* 2H-LiNbS₂, at 2 GPa: MACE-MPA-0 (machine-learned potential) atomic volume 15.6 Å3/atom [measured: LiNbS2 (P63/mmc) at ambient pressure: volume = 15.49 Å³/atom (diffraction)]